First-principles data

DFT (PBEsol) gives the (10-10) hexagonal LiC6 surface in P6/mmm (3.7 Å thick layer) a surface energy of 3.85 J/m2.

HSE06@PBE gives the (11-20) surface of MgCdSe2 in P3m1 (8.6 Å film) a calculated band gap of 2.84 eV.

DFT (PBE) gives copper-site palladium (PdCu) in rhombohedral CoCuSi4 in R-3m (site fraction 1/4) a substitution energy of -1.07 eV.

DFT (PBEsol) gives a (001) film of PtNi2 (about 12 Å thick ({110} on the underlying cubic axes), with Ru for the outermost Ni) a density of states within about 0.2 eV of the Fermi level of 1.687 states/eV per atom, a spin polarisation near the Fermi level of -27.71 % and a largest spin moment on one atom of 0.647 μB.

DFT (PBE) predicts that the (110) cubic CoCuAl surface in F-43m (5.9 Å thick layer) (remark: doubtful) has a surface energy of 1.19 J/m2.

DFT-LDA gives the (110) orthorhombic ordered PbTe0.5Se0.5 surface in Pmc21 (12.9 Å thick layer) (remark: doubtful: it includes the strain energy of another functional's geometry) a surface energy of 0.20 J/m2.

DFT (PBE) gives a neutral missing phosphorus atom (VP) (site 2 of 3) in rhombohedral ordered Ga0.75Al0.25P0.75As0.25 in R3m (relative to the pure elements, supercell of 32 atoms) a formation energy of 3.04 eV.

DFT (PBEsol) predicts that the (010) orthorhombic Lu3Pt2NiBi3 surface in Imm2 (20.6 Å thick layer) has a surface energy of 1.21 J/m2.

DFT (PBEsol) gives the (11-20) trigonal Sn3Ge2Si surface in P3m1 (slab thickness 4.3 Å, H-passivated) an ionization energy of 4.97 eV.

PBE0@PBE predicts that a sheet of α-MoO3 in Pnma (1 layer) has a calculated smallest direct gap of 4.829 eV. As measured, MoO3 (orthorhombic alpha-MoO3, Pnma) has a smallest direct gap of 3.2 eV (nanostructure, diffuse reflectance spectroscopy).

rev-vdW-DF2 predicts that a sheet of SnGePCl in Pmn21 (1 layer) has an electron affinity of 4.63 eV.

DFT-LDA gives neutral antisite carbon on the tungsten sublattice (CW) (site 2 of 2) in trigonal WSiC2 in P3m1 (relative to the pure elements, supercell of 32 atoms) (remark: doubtful: it includes the strain energy of another functional's geometry) a formation energy of 2.53 eV.